PBEsol run on tetragonal ZrTiSi (P4/nmm) finished: calculated bandgap = 0.0 eV
r2SCAN run on Ca2Ag (I4/mmm), (100) surface, 9.2 Å film finished: calculated bandgap = 0.0 eV
B1WC run on Ti2FePtSb2 (I-42d) (remark: doubtful: the step to a band edge, which was taken from another method's bands, may not hold here) finished: calculated bandgap = 1.7 eV
PBEsol run on monoclinic YAlNb2O8 (C2) finished: calculated bandgap = 2.7 eV
r2SCAN+D3(BJ) run on TaHf2S4TeSe (Cm) finished: calculated bandgap = 0.0 eV
HSE06 run on orthorhombic AGS (Pna21) finished: calculated bandgap = 2.4 eV [experimental value: AgGaS2 (Pna21): band gap 2.7 eV (nanostructure, 295 K, optical absorption)]
HSE06 run on (110)-oriented monoclinic Pd4AgO8 surface (C2/m), 10.4 Å film finished: calculated bandgap = 0.0 eV
HSEsol run on (100)-oriented tetragonal SrMg2Zn2 surface (I4/mmm), 13.3 Å film finished: calculated bandgap = 0.0 eV
HSEsol run on (110)-oriented tetragonal Co4NiAl5 surface (P4/mmm), 4.0 Å film finished: calculated bandgap = 0.0 eV
HSE06 run on (110)-oriented cubic RhZnSb surface (F-43m), 12.8 Å film finished: calculated bandgap = 0.0 eV
LDA run on (001)-oriented monoclinic CaYAgS3 surface (P21/m), 8.8 Å film finished: calculated bandgap = 1.2 eV
HSE06 run on orthorhombic Al4Co4Ni4Cu3Ag (Immm) finished: calculated bandgap = 0.0 eV